DFT results

Fe (elemental iron) (Fm-3m); PBEsol (remark: doubtful); average volume per atom 10 Å³ per atom; vs experiment: volume 11.58 Å³/atom (diffraction)
Y2IrCuC (P4/mmm); r2SCAN; average volume per atom 19 Å³ per atom
V2Ni2PtPd (Pmm2), -1.5% biaxial strain in the (100) plane; OFR2; average volume per atom 12 Å³ per atom
KCoO2 (P4/nmm), +1% biaxial strain in the (001) plane; r2SCAN+rVV10 (remark: not the ground state); average volume per atom 14 Å³ per atom; vs experiment: unstrained KCoO2 (P4/nmm): volume 14.36 Å³/atom (diffraction)